Q: What does r2SCAN meta-GGA give for a (110)-oriented surface of tetragonal BeAl₂SiN₄ [I4̄2m]?
A: The surface energy per unit area is 2.5 J/m².

Q: What does r2SCAN meta-GGA give for a (061)-oriented surface of orthorhombic SrCa₂Zn₂ [Cmmm]?
A: The surface energy per unit area is 0.6 J/m².

Q: What does r2SCAN meta-GGA give for monoclinic MnNi₃Ga [C2/c]?
A: The volume per atom is 12 Å^3/atom.

Task: estimate the r2SCAN meta-GGA result for a (100)-oriented surface of monoclinic LiSmMo₂O₈ [P2/c] (remark: 4f levels left out).
Answer: ionization energy 7.5 eV

Q: What does Boltzmann equation in the hybrid HSE06 give for tetragonal Sn₂GeO₆ [P4₂/mnm] (temperature: 300)?
A: The κ_l,avg (HSE06, T = 300 K) is 29.23 W m⁻¹ K⁻¹, the phonon thermal conductivity κ_ph in the direction where it is lowest, from the Boltzmann equation with HSE06 at 300 K is 27.13 W m⁻¹ K⁻¹, the κ_L anisotropy (max/min) at 300 K from the HSE06 phonon BTE is 1.23, the mean phonon Γ/ω (HSE06, 300 K) is 0.9 % and the relative weight of the Wigner coherence term in κ_lat at 300 K (BTE with the HSE06 hybrid functional) is 1.56 %.

Task: estimate the HSE06 hybrid DFT result for orthorhombic BiTaO₄ [Pnna].
Answer: theoretical band gap 4.4 eV
In experiments on BiTaO4 (phase not stated), the band gap is 2.7 eV.

Q: What does r²SCAN+U give for orthorhombic BaFe₂O₄ [Cmc2₁]?
A: The theoretical minimum vertical gap between the valence and conduction bands is 3.57 eV.

Q: What does Meep, on r²SCAN give for rhombohedral Zr₈O₃N₂ [R3̄m]?
A: The polarization extinction ratio (PER) of the wire grid at 365 nm is 22.3 dB and the wire-grid transmittance T at λ = 365 nm is 65 %.

Q: What does HSE06 hybrid DFT give for tetragonal Ga₂GeS [I4̄2d]?
A: The theoretical minimum vertical gap between the valence and conduction bands is 1.47 eV, the theoretical electronic band gap E_g with SOC included is 1.45 eV, the ρ is 4.54 g/cm3 and the energy above the lowest-energy combination of other phases is 20 meV/atom.

Q: What does r2SCAN meta-GGA give for Na2MgGeTe4 [I-42m]?
A: The shear modulus G is 6 GPa and the Young's modulus (Y) is 17 GPa.

Q: What does r²SCAN+rVV10 give for cubic RhSbSe [P2₁3]?
A: The ρ is 8.46 g/cm3, the energy above the lowest-energy combination of other phases is -133 meV/atom and the cohesive energy (E_coh) is 4.42 eV per atom.
As measured, RhSbSe (P213) has a density of 8.56 g/cm³ (pyrite type, 298 K, ordered, X-ray density).

Q: What does r2SCAN meta-GGA give for Ti3S [Cmcm]?
A: The square root of the Fermi-surface average of v_F² is 2.35 10⁵ m/s, the ω_p (E ∥ a) is 2.52 eV, the intraband plasma frequency for b-axis polarisation is 2.36 eV and the plasma energy along the c direction is 2.53 eV.

Task: estimate the r2SCAN meta-GGA result for B20 PdGa (non-spin-polarized).
Answer: formation energy per atom -0.7 eV per atom
In experiments on PdGa (P213), the formation enthalpy is -143 kJ/mol (give or take 0.024, by high-temperature direct synthesis calorimetry).

Task: estimate the r²SCAN+rVV10 result for the (331) surface of MgCd3Te4 [P-43m].
Answer: surface energy per unit area 0.5 J/m²

Q: What does r2SCAN meta-GGA give for Ti₂TlC MAX phase?
A: The min. plasma freq. over all directions is 1.69 eV, the maximum directional plasma frequency ω_p,max is 4.19 eV, the ω_p (E ∥ a) is 4.19 eV, the intraband plasma frequency for b-axis polarisation is 4.19 eV, the plasma energy along the c direction is 1.69 eV and the square root of the Fermi-surface average of v_F² is 5.17 10⁵ m/s.

Task: estimate the r2SCAN meta-GGA result for tetragonal CuCd₂InSe₄ [I4̄2m].
Answer: magnetic moment 0.0 μB per atom

Q: What does r2SCAN meta-GGA give for a (112̄0)-oriented surface of rhombohedral HgZnSeS [R3m]?
A: The surface energy per unit area is 0.3 J/m².

Task: estimate the r2SCAN meta-GGA result for tetragonal TaMn₃Pd₁₂ [P4/mmm] (remark: the magnetic order is undecided).
Answer: maximum atomic magnetic moment μ_max 4.21 μ_B, μ_0M 0.69 T, spin polarization ratio at the Fermi energy (absolute value) 40 % and energy of the lowest non-ferromagnetic order relative to the ferromagnetic state 3 meV per magnetic atom

Q: What does HSE06 hybrid DFT give for rhombohedral CdGaAsS [R3m] (remark: with a line 86% as strong at 259 cm⁻¹)?
A: The wavenumber of the most intense infrared band calculated with HSE06 is 314 1/cm.

Q: What does r2SCAN meta-GGA give for tetragonal Mg₄Zr₃ [I4/mmm]?
A: The width of the photon-energy interval showing hyperbolic behaviour is 0.00 eV, the chroma C* is 3, the lightness L* is 81, the CIELAB red–green component is 2, the CIE b* is 2 and the minimum plasma frequency over polarization directions is 2.00 eV.

Task: estimate the Boltzmann equation in the hybrid HSE06 result for chalcopyrite CuGaTe₂ (temperature: 300).
Answer: κ_l,avg (HSE06, T = 300 K) 9.92 W m⁻¹ K⁻¹, phonon thermal conductivity κ_ph in the direction where it is lowest, from the Boltzmann equation with HSE06 at 300 K 9.76 W m⁻¹ K⁻¹, κ_L anisotropy (max/min) at 300 K from the HSE06 phonon BTE 1.05, mean relative phonon linewidth at 300 K (BTE, HSE06) 1.05 % and relative weight of the Wigner coherence term in κ_lat at 300 K (BTE with the HSE06 hybrid functional) 1.28 %
When it is measured, the thermal conductivity is 0.064 W/(cm K) (chalcopyrite).

Q: What does r2SCAN meta-GGA give for a (130)-oriented surface of orthorhombic ScAlN₂ [Pmc2₁]?
A: The surface energy per unit area is 1.9 J/m².

Task: estimate the phonons at Γ and the response to a field (r²SCAN+rVV10) result for orthorhombic ZrSnTe₄ [Cmc2₁].
Answer: ε_static as supplied to AMSET 16.3 and effective polar optical phonon energy 15 meV

Task: estimate the r²SCAN+rVV10 result for Tl2BeGeTe4 [I-42m].
Answer: volume per atom 29 Å^3/atom

Task: estimate the r²SCAN+rVV10 result for a (113)-oriented surface of tetragonal GdIr₂Si₂ [P4/nmm].
Answer: surface energy per unit area 2.1 J/m²

Q: What does HSE06 hybrid DFT give for orthorhombic Mg₂ZnTe₃ [Imm2]?
A: The theoretical band gap is 2.9 eV.

Q: What does Boltzmann equation in the hybrid HSE06, with Y's mass set to 27 give for orthorhombic Y₂HfO₅ [Cmcm] (temperature: 300, grain: 20, mass of: Y, mass: 27.0)?
A: The coherence fraction κ_C/κ_L at 300 K (HSE06 phonon BTE, one element's mass changed) is 3.75 %, the proportion of heat-carrying phonon scattering due to 4-phonon interactions at 300 K (Peierls-Boltzmann equation, HSE06 hybrid functional, one element assigned a different mass) is 5.4 %, the 50% heat accumulation mean free path Λ_50 at 300 K from the Boltzmann transport equation (HSE06, mass substitution on one element) is 70.5 nm, the a-axis phonon thermal conductivity κ_ph at T = 300 K from HSE06 Boltzmann transport with one element's mass artificially changed is 13.40 W m⁻¹ K⁻¹, the lattice thermal conductivity along the b axis at 300 K from the Boltzmann transport equation in HSE06 with the atomic mass of one element changed is 8.22 W m⁻¹ K⁻¹ and the c-axis κ_L at 300 K (HSE06, phonon BTE, one element's mass modified) is 12.59 W m⁻¹ K⁻¹.

Task: estimate the r²SCAN+rVV10 result for the (001) surface of SrCaSi [Pnma].
Answer: surface energy per unit area 0.8 J/m²

Task: estimate the r²SCANh result for Y₂Mo₂O₇ pyrochlore.
Answer: theoretical band gap 0.5 eV

Q: What does r²SCAN with the coupling to phonons give for CaZrAs2 [I41/amd] (spin-orbit: if heavy)?
A: The r2SCAN electronic specific heat coefficient γ, including any spin-orbit correction is 1.27 mJ/(mol K²).

Q: What does r2SCAN meta-GGA give for hexagonal Ti₂InN [P6₃/mmc]?
A: The room-temperature resistivity is 34 μΩ-cm.

Q: What does r2SCAN meta-GGA give for monoclinic Pt₃Bi₂Se₂ [C2/m]?
A: The theoretical band gap is 0.0 eV.